Computed values

AlB3N4 in P-43m, #215, at 8 GPa | PET-OMat-S (machine-learned potential) | volume per atom 6.9 Å³ per atom
MgZnO2 in I41/amd, #141 | DFT (r2SCAN) | volume per atom 9.5 Å³ per atom
In2B4As3Sb3 in P3m1, #156 | DFT-LDA | volume per atom 19.8 Å³ per atom
Ba2GaAl7 in P-4m2, #115 | OFR2 | volume per atom 23.0 Å³ per atom
Ti3GaB in Pm-3m | PET-OMat-S (machine-learned potential) | volume per atom 15.4 Å³ per atom
W6IrAl in Pm-3 | MS-B86bl | volume per atom 15.4 Å³ per atom
PtSb2 in Fm-3m | rMS-RPBEl | volume per atom 23.6 Å³ per atom [observed: PtSb2 (Pa-3): volume = 22.28 Å³/atom (diffraction)]
Rb2KAu3Bi2 in R-3m, #166, at 2 GPa | DFT (r2SCAN) | volume per atom 31.0 Å³ per atom
NbMo in Imma | DFT (PBEsol) | volume per atom 16.3 Å³ per atom
N in P-1, #2 | DFT-LDA | volume per atom 16.2 Å³ per atom
KRbZnSe2 in Ima2, #46 | hybrid DFT (HSE06) | volume per atom 31.4 Å³ per atom
LiZrIrPb in F-43m, #216 | PET-MAD-S 1.6 (machine-learned potential) | volume per atom 17.6 Å³ per atom
IrRhZnGa in F-43m, #216 | vdW-DF2 | volume per atom 15.2 Å³ per atom
WC-type NbN, -3% biaxial strain in the (10-10) plane | DFT-LDA | volume per atom 10.3 Å³ per atom [observed: unstrained NbN (P-6m2): volume = 10.44 Å³/atom (diffraction)]
half-Heusler YPdSb in F-43m, -1.2% biaxial strain in the (001) plane | SevenNet-l3i5 (machine-learned potential) | volume per atom 23.9 Å³ per atom
Cu2CdSnSSe3 in Cm, +1% uniaxial strain along [010] | r2SCAN+rVV10 | volume per atom 23.4 Å³ per atom
ScInAl2N4 in P-4m2, +0.8% biaxial strain in the (001) plane | SCAN | volume per atom 12.6 Å³ per atom
CuGaS2 in R-3m, #166 | MACE-MPA-0 (machine-learned potential) | volume per atom 19.6 Å³ per atom [observed: CuGaS2 (I-42d): volume = 18.72 Å³/atom (diffraction)]
WZ InAs, +1% uniaxial strain along [11-20] | hybrid DFT (HSE06) | volume per atom 28.6 Å³ per atom [observed: unstrained InAs (F-43m): volume = 27.79 Å³/atom (diffraction)]
CdPbSe2 in P4/mmm, #123 | hybrid DFT (HSE06) | volume per atom 26.3 Å³ per atom
NaRbS in P42/mmc, #131 | hybrid DFT (HSE06) | volume per atom 32.5 Å³ per atom [observed: NaRbS (P4/nmm): volume = 27.78 Å³/atom (diffraction)]
Cu2NiSnO4 in P2/m, #10 | PET-OMat-S (machine-learned potential) | volume per atom 12.6 Å³ per atom
Sc2HfPt2 in P-3m1, #164 | PET-MAD-S 1.6 (machine-learned potential) | volume per atom 20.4 Å³ per atom
zinc-blende CdSe in F-43m, #216 | DFT-LDA | volume per atom 27.2 Å³ per atom [observed: CdSe (P63mc): volume = 28.05 Å³/atom (diffraction)]